DFT results

Mn4FeNiB4 (C2/m), on the lattice of W4FeNiB4; WC; density of states within about 0.2 eV of the Fermi level: 0.668 states/eV per atom; spin polarisation near the Fermi level: -8.63 %; largest spin moment on one atom: 2.356 μB
PtS2 (platinum(IV) sulfide) (P-3m1), +1% biaxial strain in the (0001) plane; r2SCAN+rVV10 (remark: doubtful: it relaxed to a cell whose proportions differ from the given one's by over 8%; without LO-TO splitting); highest zone-center phonon frequency: 339 cm⁻¹ [observed: PtS2 (P-3m1): highest zone-centre phonon 343 cm⁻¹ (film, Raman)]
MnGeS2 (C2/m), -0.5% biaxial strain in the (001) plane; HSE06 hybrid DFT; largest spin moment on one atom: 4.451 μB
Cs2TiGe3O9 (P6_3/m), -1.5% biaxial strain in the (0001) plane; DFT (PBE); volume: 16.0 Å³ per atom [observed: unstrained Cs2TiGe3O9 (P63/m): volume 15.46 Å³/atom (diffraction)]